Computed values

Compound	Symmetry	System	Theory	Remark	Result	experiment
barium hafnium oxide Ba6HfO8	Fm-3m	-	r2SCAN	-	r2SCAN phonon thermal conductivity in the a direction at 300 K from Boltzmann transport theory 1.84 W/m·K; b-axis lattice thermal conductivity at 300 K from the Boltzmann transport equation with r2SCAN 1.84 W/m·K; c-axis κ_lat at 300 K from first-principles Boltzmann transport (r²SCAN) 1.84 W/m·K; phonon mean free path at which the normalized cumulative κL reaches 0.5 (BTE with r2SCAN, T = 300 K) 7.0 nm; r2SCAN-BTE orientationally averaged lattice thermal conductivity at 300 K in the isotopically pure limit 1.84 W/m·K; τ_4ph⁻¹/τ_tot⁻¹ for heat-carrying modes (r2SCAN-BTE, T = 300 K) 12.9 %	-
bismuth indium sulfide BiInS3	Pnma	-	r2SCAN+rVV10	-	mean atomic volume 23.9 Å³/atom	-
(211) Se4SiZn2 surface	I-42m	-	r2SCAN+rVV10	-	surface energy σ 0.57 J m-2	-
MoBe4C3	P63/mmc	-	r2SCAN	-	total magnetic moment per atom 0.00 μB per atom	-
B2LiSi3	Cm	spin-orbit: if heavy	r2SCAN with the coupling to phonons	-	Sommerfeld coefficient γ (r2SCAN, SOC-corrected where applicable) 6.73 mJ/(mol K²)	-
tungsten molybdenum telluride W7MoTe16	P-6m2	temperature: 300	Boltzmann equation in r2SCAN+rVV10	relaxed again to a c axis 6% shorter than its try's	r2SCAN BTE lattice thermal conductivity at 300 K, averaged over x, y and z 16.52 W/m·K; smallest eigenvalue of the κL tensor at 300 K (r2SCAN-BTE) 2.48 W/m·K; ratio of maximum to minimum directional lattice thermal conductivity at 300 K from the Boltzmann transport equation with the r2SCAN functional 9.49; mean fractional phonon linewidth at T = 300 K from r²SCAN Boltzmann transport calculations 0.34 %	-
barium strontium titanium oxide BaSr3Ti4O12	I4mm	-	r2SCAN	-	total magnetic moment per atom 0.00 μB per atom	-
gallium aluminum fluoride GaAlF6	R-3	temperature: 300, mass of: Ga, mass: 27.0	Boltzmann equation in r2SCAN, with Ga's mass set to 27	-	relative coherence contribution to the lattice thermal conductivity at 300 K (BTE, r2SCAN, one element's mass changed) 2.95 %; relative weight of four-phonon processes in the scattering of heat-conducting phonons at 300 K after changing the mass of one atomic species (r2SCAN Boltzmann transport) 7.5 %; phonon MFP at 50% κL accumulation at 300 K from the r2SCAN BTE with the atomic mass of one element modified 16.0 nm; lattice thermal conductivity along the a axis at 300 K from the Boltzmann transport equation in r2SCAN with the atomic mass of one element changed 12.76 W/m·K; b-axis lattice thermal conductivity at 300 K (BTE, r2SCAN) with the atomic mass of one element changed 12.76 W/m·K; κL along c at 300 K (r2SCAN BTE, mass of one atomic species changed) 18.75 W/m·K	-
Ag2CdGeTe3Se	Cm	-	r2SCAN+rVV10	-	E_form -0.20 eV/atom	-
FeCo4Ir intermetallic	P4/mmm	-	r2SCAN	-	bulk elastic modulus 216 GPa	-
B4NScZr2	R3m	spin-orbit: if heavy	r2SCAN	-	300 K resistivity of 8-nm-wide square nanowires from r2SCAN, corrected for spin-orbit interaction where applicable 40.8 micro-ohm cm	-
SrCa2 intermetallic	Immm	-	r2SCAN, from the Fermi surface	-	direction-averaged plasma frequency 3.67 eV	-
cubic perovskite KO3Ta	-	-	r2SCAN	-	calculated band gap 2.62 eV	band gap 3.5 eV (powder, diffuse reflectance)
aluminum molybdenum oxide Al2Mo3O12	Ia-3d	-	r2SCAN	-	modulus of elasticity in shear 39 GPa; modulus of elasticity 99 GPa	-
Bi2O2S	Pnnm	-	a thermal average over PBEsol's bands (fitted to HSE06's, with spin-orbit coupling)	-	n-type conductivity effective mass from HSE06 bands 0.244 m0; hole conductivity effective mass (HSE06 bands) 0.960 m0	-
calcium beryllium silicide CaBeSi	P63/mmc	(0001) slab	r2SCAN	-	WF 1.66 eV	-